SnMg2S4 (space group I-42m), +3.6% biaxial strain parallel to (100) by LDA -> strain energy per atom 5.715 meV/atom, average in-plane stress (tensile positive) 0.983 GPa
ZrSi5N8 (space group F-43m) by GGA-PBEsol -> lowest Γ-point phonon frequency excluding acoustic modes (imaginary reported as negative) 226.9 cm-1, mean electronic dielectric constant ε_∞ 6.422, directionally averaged long-wavelength refractive index 2.534, optical birefringence (extraordinary minus ordinary) 0.000
scandium nitride (space group P-6m2) by r²SCAN -> cell volume per atom 11.8 A^3/atom; vs observed: ScN (Fm-3m): volume 10.94 Å³/atom (diffraction)
CsSbN2 (space group Fd-3m), under an applied pressure of 2 GPa by r²SCAN -> cell volume per atom 21.6 A^3/atom
KLaTi2O6 (space group P4/mmm) by revTPSS -> calculated energy gap 1.91 eV
ZnLiNaS2 (space group P3m1), -0.75% biaxial strain parallel to (0001) by BLYP+D3 -> harmonic mean of the directional hole effective masses 0.759 m_0, strain energy per atom 0.735 meV/atom, average in-plane stress (tensile positive) -0.842 GPa
Cr10W (space group C2/m) by r2SCAN+rVV10+SOC -> electronic density of states near the Fermi level (within about 0.4 eV) 0.657 states/eV per atom
Ta6AgAu (space group Pm-3) by SG4 -> E_f 0.08 eV/atom